Calculations on spinel nickel germanate (under uniaxial strain of +3% in the [110] direction) with vdW-DF2 yield an atomic volume of 11.0 Å3/atom.
Calculations on MgHf3N4 (space group I4/mmm) (under uniaxial strain of +1.5% in the [001] direction) with GGA-PBEsol yield an atomic volume of 11.2 Å3/atom.
Calculations on bcc iron (space group Im-3m) ((110) in-plane biaxial strain of +2%) with LDA yield an atomic volume of 10.7 Å3/atom. When unstrained Fe (Im-3m) is measured, the volume is 11.84 Å³/atom (diffraction).
Calculations on MgHf4InC2 (space group P-6m2) with GGA-PBEsol yield an atomic volume of 17.5 Å3/atom.
With PET-OMAD-S+D3(BJ) (machine-learned potential), we obtain for Li5NCl2 (space group Immm) an atomic volume of 14.1 Å3/atom.
With MACE-MPA-0 (machine-learned potential), we obtain for HfNiGa (space group P-62m) (under uniaxial strain of +2% in the [0001] direction) an atomic volume of 15.5 Å3/atom.
With GGA-PBEsol, we obtain for Ti2MnIr2NiAl2 (space group P-4m2) an atomic volume of 13.2 Å3/atom.
Calculations on Hf2NiSi2 (space group C2/m) ((001) in-plane biaxial strain of +1.2%) with GGA-PBEsol yield an atomic volume of 15.5 Å3/atom.